Crystal & Space group & Case & experiment & Theory & Volume [Å³/atom] \\
\hline
Pt$_5$Ni$_2$Ge$_4$ & P3m1 & - & - & DFT (PBEsol) & 15.2 \\
HfZr$_3$Sb$_2$As$_2$ & P3m1 & - & - & optB86b-vdW & 22.0 \\
Mo$_2$GaC MAX phase & - & +0.75% uniaxial strain along [11-20] & - & PET-MAD-S 1.6 (machine-learned potential) & 13.3 \\
ScTiCu$_4$ & P4/mmm & - & - & DFT (PBEsol) & 13.8 \\
C$_4$H$_6$Cl$_{10}$Ge$_4$ & P$\bar{1}$ & - & - & HSE06+D3 & 20.7 \\
Sn$_7$C$_7$Si$_2$ & P3m1 & - & - & DFT (PBEsol) & 16.9 \\
33R-silicon carbide & - & at 8 GPa & SiC (P3m1) at ambient pressure: volume 10.34 Å³/atom (diffraction) & r2SCAN meta-GGA & 10.0 \\
Pb3Zn2STe4 & R3m & - & - & r2SCAN meta-GGA & 31.2 \\